Simulation summary

PBE+rVV10L predicts that Cu2InAl3 in Fmm2 (remark: doubtful: it includes the strain energy of another functional's geometry) has a ΔH_f of -0.1 eV atom⁻¹.

DFT (LDA) gives CoNiAlAs in Pmc21 a ΔH_f of -0.5 eV atom⁻¹.

RPBE gives Y3AlO6 in Cmc21 (remark: doubtful: it includes the strain energy of another functional's geometry) a ΔH_f of -3.3 eV atom⁻¹.

PET-OMat-S (machine-learned potential) gives Cd3CoSe3S in Amm2 a ΔH_f of -0.4 eV atom⁻¹.

PET-OMat-S+D3(BJ) (machine-learned potential) gives ordered Bi2Se2.5S0.5 in Pm a ΔH_f of -0.4 eV atom⁻¹.

DFT-r2SCAN predicts that Sn2STe in R-3m (remark: doubtful: it includes the strain energy of another functional's geometry) has a ΔH_f of -0.3 eV atom⁻¹.

vdW-DF-cx predicts that Al4C2Si in R-3m (remark: doubtful: it includes the strain energy of another functional's geometry) has a ΔH_f of 0.0 eV atom⁻¹.

revPBE+D3(BJ) predicts that Cd2ZnCl6 in C2/m (remark: doubtful: it includes the strain energy of another functional's geometry) has a ΔH_f of -1.2 eV atom⁻¹.

DFT-r2SCAN predicts that a freestanding sheet of Cr2AsPS8 has a ΔH_f of -0.5 eV atom⁻¹.

When Si3N4 (P31c) is measured, the formation enthalpy is -828.7 kJ/mol, or -1.227 eV/atom (powder, 298.15 K, fluorine combustion calorimetry). DFT-r2SCAN predicts that α-silicon nitride (remark: doubtful: it includes the strain energy of another functional's geometry) has a ΔH_f of -1.3 eV atom⁻¹.

DFT-r2SCAN predicts that ordered YAl0.5In2.5 in I4/mmm has a ΔH_f of -0.5 eV atom⁻¹.

PBE+D4 predicts that ordered HgTe0.25Se0.75 in P-43m has a ΔH_f of -0.1 eV atom⁻¹.